Computed values

crystal, space group, case, theory, remark, result, expt.
ScAlN2, P4/mmm, -, PET-OMAD-S+D3(BJ) (machine-learned potential), -, volume 10 Å³ per atom, -
MoW2O9, Cmmm, -, PET-OMat-S (machine-learned potential), doubtful: the cell and its end members may not have kept one structure, energy of mixing from WO3 and MoO3 in the P6/mmm structure 2.951 meV/atom, -
InGaSSe, Cm, "2D sheet, 2 monolayers", r2SCAN+D3(BJ), -, ionization energy 6.0 eV, -
1T-SnSSe, -, "2D sheet, 4 monolayers", r2SCAN+D3(BJ), doubtful, ionization energy 5.8 eV, -
AlBN2, P3m1, -, PBEsol, -, volume 8 Å³ per atom, -
GaAl2As3 (100), I-4m2, 6.0 Å thick layer, PBE, -, calculated band gap 0.2 eV, -
SrPd2Ge2 (100), I4/mmm, 8.7 Å thick layer, LDA, -, density of states within about 0.2 eV of the Fermi level 0.571 states/eV per atom, -
BN, -, 2D sheet, PBEsol, -, electron affinity 1.4 eV, -
BiNbO4, Pnna, -, r2SCAN+D3(BJ), -, calculated widest gap near the Fermi level 3.453 eV; calculated gap between filled and empty levels 3.453 eV, "band gap 3.08 eV (powder, diffuse reflectance)"
MgCdAsCl, P3m1, "(11-20) surface, 4.4 Å film", PBEsol, -, ionization energy 5.5 eV, -
argutite (GeO2), -, "neutral O vacancy, (001)-oriented, in-plane biaxial strain of -2%, supercell size 24 atoms", PBEsol, -, mean outward shift of the defect site's first shell of neighbours -0.170 Å; largest shift of a host atom 0.592 Å, -
Sc3InAlN5, Imm2, "(010) surface, 6.8 Å film", PBE, -, ionization energy 4.0 eV, -